Melting point: theory against experiment

CrB-type ScSi. Calculations give 2114 K with r²SCAN. Experiment gives 1785 °C, or 2058 K (possibly incongruent).

cadmoselite (CdSe). Calculations give 1387 K with r²SCAN. Experiment gives 1240 °C, or 1513 K (wurtzite).

C15 CaPd2 (Fd-3m). Calculations give 1506 K with r²SCAN. Measurements give 1573 K.

C11b MoSi2. Calculations give 2312 K with PET-MAD corrected by r2SCAN, by thermodynamic integration. Experiment gives 2303 K, 1980 °C, or 2253 K (incongruent, dissociates into Mo5Si3), 2050 °C, or 2323 K (C11b, MoSi2 type) and 2293 K.

delta-AuSn. Calculations give 628 K with PBEsol. Experiment gives 418 °C, or 691 K (thermal analysis) and 692.4 K (constant temperature gradient calorimetry).

chalcopyrite LiInTe2 (I-42d). Calculations give 980.4 K with r²SCAN. Measurements give 935 K (tetragonal).

rock-salt YS (Fm-3m). Calculations give 2547 K with PBEsol. Measurements give 2311 K (cubic, column does not distinguish melting from decomposition).

wolframite-type ScTaO4 (P2/c). Calculations give 2002 K with PET-MAD corrected by r2SCAN, by thermodynamic integration. In the lab it is 2300 °C, or 2573 K and 2340 °C, or 2613 K.

Rh2Sb (Pnma). Calculations give 1554 K with PET-MAD, by thermodynamic integration, by a universal potential. In the lab it is 1440 °C, or 1713 K (congruent, approximate).

antifluorite Mg2Ge (Fm-3m). Calculations give 1484 K with PET-MAD, by thermodynamic integration, by a universal potential, 1461 K with r²SCAN and 1103 K with PBEsol. Measurements give 1115 °C, or 1388 K (CaF2 type, congruent, thermal analysis).

zinc-blende ZnTe. Calculations give 1429 K with r²SCAN. Experiment gives 1295 °C, or 1568 K (maximum melting point), 1300 °C, or 1573 K (zincblende) and 1292 °C, or 1565 K (cubic).

γ-TiCu (P4/nmm). Calculations give 1286 K with PET-MAD, by thermodynamic integration, by a universal potential and 1201 K with PBEsol. In the lab it is 985 °C, or 1258 K (B11, congruent), 1257 K (thermal analysis) and 1244 K (differential scanning calorimetry).

CsCl-type LaHg. Calculations give 1437 K with PBEsol. Experiment gives 1100 °C, or 1373 K (congruent) and 1351 K (thermal analysis).

PdTe2 (P-3m1). Calculations give 909.8 K with r²SCAN. In the lab it is 740 °C, or 1013 K (CdI2 type) and 1025 K.

chalcopyrite AgGaSe2. Calculations give 1112 K with r²SCAN. In the lab it is 883 °C, or 1156 K, 1124 K and 847 °C, or 1120 K.

Mn5Si3-type Zr5Si3 (P63/mcm). Calculations give 2599 K with PET-MAD corrected by r2SCAN, by thermodynamic integration. Measurements give 2250 °C, or 2523 K (Mn5Si3 type, congruent), 2210 °C, or 2483 K (incongruent (peritectic)) and 2150 °C, or 2423 K.